{"compound": "CdPb2SnTe4", "space_group": "No. 10", "method": "SCAN", "ΔE_f [eV atom⁻¹]": -0.33}
{"compound": "KLiS2Zn", "space_group": "No. 119", "method": "DFT-HSE06", "calculated min. direct gap [eV]": 3.686}
{"compound": "CdPb3STe3", "space_group": "No. 160", "method": "DFT-r2SCAN", "hole eff. mass (directional harmonic avg.) [m_e]": 0.311}
{"compound": "C3Nb2W", "space_group": "No. 8", "method": "optB88-vdW", "calculated band gap [eV]": 0.00}
{"compound": "Li2MgHgSb2", "space_group": "P-4m2", "method": "PET-OMAD-S (machine-learned potential)", "bulk modulus B_0 [GPa]": 38}
{"compound": "Hg3Zn2Te5", "space_group": "I-4m2", "method": "Stillinger-Weber (force field)", "remark": "without LO-TO splitting", "highest optical phonon frequency at Γ [1/cm]": 258}
{"compound": "S2Se4Sn2V", "space_group": "No. 156", "method": "DFT-PBEsol", "density of states within about 0.2 eV of the Fermi energy [states/eV per atom]": 0.483, "spin polarisation near the Fermi level [%]": 70.73, "largest local spin magnetic moment μ_spin [μ_B]": 1.845}
{"compound": "Al6N8SiZn", "space_group": "No. 111", "method": "HISS+SOC", "calculated band gap [eV]": 4.40}
{"compound": "I3KV", "space_group": "No. 194", "method": "DFT-r2SCAN", "remark": "not the ground state", "largest local spin magnetic moment μ_spin [μ_B]": 2.789}
{"compound": "AlIn3P3Sb", "space_group": "No. 6", "method": "PET-MAD-S 1.6 (machine-learned potential)", "lowest zone-centre optic mode frequency (negative when imaginary) [1/cm]": 50.46}
{"compound": "Sr4Bi2O", "space_group": "I4mm", "method": "DFT-HSE06", "calculated min. direct gap [eV]": 1.606}
{"compound": "Ir2Ru", "space_group": "No. 63", "system": "on the lattice of RuCu2", "method": "r²SCAN-L", "density of states within about 0.4 eV of the Fermi energy [states/eV per atom]": 0.918}
{"compound": "CHf3N3Ta", "space_group": "No. 71", "method": "DFT-r2SCAN", "ΔE_f [eV atom⁻¹]": -1.56}
{"compound": "MnTe4Ti", "space_group": "No. 164", "method": "r²SCAN+rVV10", "ΔE_f [eV atom⁻¹]": -0.62}
{"compound": "HgHfF6", "space_group": "R-3", "method": "DFT-PBEsol", "static dielectric constant": 7.6}
{"compound": "AlAsIn5N5", "space_group": "No. 156", "method": "vdW-DF", "density of states within about 0.4 eV of the Fermi energy [states/eV per atom]": 0.114}
{"compound": "BaSSe3Sr5Te2", "space_group": "No. 8", "system": "-2.4% uniaxial strain along [100], other dimensions held", "method": "DFT-r2SCAN", "strain energy [meV per atom]": 5.772, "uniaxial normal stress (compression negative) [GPa]": -2.412}
{"compound": "Bi3SbS4Br4", "space_group": "P1", "system": "+1.2% biaxial strain in the (100) plane", "method": "HSE06+D3(BJ)", "atomic volume [Å³ per atom]": 26.5}
{"compound": "ordered Ga0.25Al0.75N", "space_group": "No. 215", "system": "+0.75% biaxial strain in the (001) plane", "experimental value": "Ga0.25Al0.75N (alloy, wurtzite, P63mc): band gap 5.25 eV (film, 300 K, deep-UV photoluminescence)", "method": "PBEsol+D3(BJ)", "calculated band gap [eV]": 3.22}
{"compound": "AlCTi2", "space_group": "No. 160", "experimental value": "AlCTi2 (211 MAX phase, P63/mmc): density 4.1 g/cm³", "method": "DFT-r2SCAN", "mass per unit volume [g cm⁻³]": 4.033, "mean nearest-neighbour distance [angstrom]": 2.297, "lattice parameter a [angstrom]": 3.050, "lattice parameter c [angstrom]": 20.66, "shortest Al nearest-neighbor distance [angstrom]": 2.894}
{"compound": "Nb2Ga", "space_group": "I4/mmm", "method": "DFT (LDA)", "density of states within about 0.2 eV of the Fermi energy [states/eV per atom]": 1.000, "average band velocity magnitude at E_F [10⁵ m/s]": 2.844}
{"compound": "AgBr2Li4N", "space_group": "No. 166", "system": "on the lattice of NaLi4NBr2", "method": "DFT-r2SCAN", "remark": "without LO-TO splitting", "highest optical phonon frequency at Γ [1/cm]": 664}
{"compound": "AlN4Sc2Y", "space_group": "No. 166", "method": "DFT-r2SCAN", "atomic volume [Å³ per atom]": 11.4}
{"compound": "AgAu2CuIn2", "space_group": "No. 5", "method": "r²SCAN-L", "density of states within about 0.2 eV of the Fermi energy [states/eV per atom]": 0.253}